First-principles data

Within DFT-PBEsol, In3GaSbAs3 (Pmm2) is found to have an atomic volume of 28.3 Å³/atom.

Within rVV10, CuBr2 (C2/m) (at 3 GPa) is found to have an atomic volume of 22.8 Å³/atom. Experiment gives CuBr2 (C2/m) at ambient pressure a volume of 25.58 Å³/atom (293 K, diffraction).

Within PET-OMat-S (machine-learned potential), Ni3Zn2Al (P4/mmm) is found to have an atomic volume of 12.0 Å³/atom.

the molybdenum germanide MoGe3 (Pm-3n) was studied in SCAN, where its atomic volume equals 15.6 Å³/atom.

Within CHGNet 0.3.0 (machine-learned potential), the niobium tungsten silicide NbW2Si6 (Fmmm) is found to have an atomic volume of 14.1 Å³/atom.

the cobalt nickel silicide CoNi3Si8 (C2/m) was studied in CHGNet 0.3.0 (machine-learned potential), where its atomic volume equals 13.1 Å³/atom.

CuAl intermetallic (R-3m) was studied in EAM (force field), where its atomic volume equals 14.4 Å³/atom. Experiment gives CuAl (C2/m) a volume of 14.03 Å³/atom (diffraction).

Within PBE+D3(BJ), GeSSe (P3m1) is found to have an atomic volume of 20.8 Å³/atom.